In₃SbS₃ (Cm, no. 8) by r2SCAN -> average volume per atom 31.1 Å3/atom
MgZn₃Se₃Te (Cm, no. 8) by PBEsol -> formation energy per atom -0.70 eV/atom
Hf₂CSe MAX phase by SevenNet-0 (machine-learned potential) -> average volume per atom 16.0 Å3/atom
HfMnCu₃Zn (R3m, no. 160) by r2SCAN (remark: not the ground state) -> magnetic moment per atom 0.60 μB/atom
Au₅InF₈ (I-4m2, no. 119) by HSE06 -> formation energy per atom -1.01 eV/atom
Sr₂CuO₃ (distrontium cuprate) (Immm, no. 71), -2% uniaxial strain along [001] by HSE06 (remark: without LO-TO splitting) -> maximum zone-center phonon frequency (no LO-TO splitting) 521 cm-1
BaAgAu2Ga (I-4m2) by AM05 -> calculated energy band gap 0.00 eV
MnCo₂AgN (P4/mmm, no. 123) by PBEsol+SOC -> calculated energy band gap 0.00 eV
ZrZnCoAl (F-43m, no. 216) by PET-OMat-S (machine-learned potential) -> formation energy per atom -0.39 eV/atom
ScAlRh₂ (Fm-3m, no. 225) by mBEEF -> average volume per atom 14.7 Å3/atom
Sr₄Zn (I4/mmm, no. 139) by MS-PBEl (remark: doubtful: it includes the strain energy of another functional's geometry) -> formation energy per atom -0.02 eV/atom
MgPtPd₂ (P4/mmm, no. 123), +1% biaxial strain in the (001) plane by r2SCAN -> minimum optical phonon frequency ω_min at the Γ point (imaginary modes negative) 120.3 cm-1
Zn₂Al₂Se₃Te₂ (P-3m1, no. 164) by SCAN (remark: doubtful: it includes the strain energy of another functional's geometry) -> formation energy per atom -0.56 eV/atom
alpha-tellurium dioxide, -1% biaxial strain in the (110) plane by r2SCAN -> strain energy Es 1.165 meV/atom, average in-plane stress (tensile positive) -1.291 GPa
AlB2-type MnB2 (P6/mmm), +3.38% shear strain between [0001] and [11-20] by HISS (remark: doubtful: the result may have an error that comes from the set-up or the analysis) -> maximum local spin moment 3.863 μB [observed: unstrained MnB2 (P6/mmm): ordered moment 2.6 μB (for Mn, 77 K)]
ordered Sn₀.₄Si₀.₆ (Imm2, no. 44) by HISS (remark: doubtful) -> calculated energy band gap 0.38 eV
VSe₂ (vanadium diselenide) (R3m, no. 160), at 3 GPa by r2SCAN -> magnetic moment per atom 0.32 μB/atom
palmierite-type Ba₃Nb₂O₈, -3% biaxial strain in the (10-10) plane by LDA -> calculated energy band gap 4.43 eV
ordered Cd₀.₂₅Zn₀.₇₅S (Amm2, no. 38), +0.8% biaxial strain in the (001) plane by r2SCAN -> calculated min. direct gap 2.182 eV [observed: Cd0.25Zn0.75S (alloy, P63mc): band gap 3.2 eV (film, optical absorption)]
BaRuSb (P4/nmm, no. 129) by AM05 -> density of states within about 0.2 eV of the Fermi energy 0.764 states/eV per atom
W₄C₂SiGe (P-6m2, no. 187) by HSE06 -> formation energy per atom 0.16 eV/atom
SrSb₂SnO₆ (R3, no. 146), +1.5% uniaxial strain along [0001] by GW (G0W0@r²SCAN) -> calculated energy band gap 4.67 eV
ordered Ga₀.₅In₀.₅S (R3m, no. 160) by r2SCAN -> electron effective mass m* 0.39 mₑ
Li₄CuNBrCl (Imm2, no. 44) by rev-vdW-DF2 -> average volume per atom 16.5 Å3/atom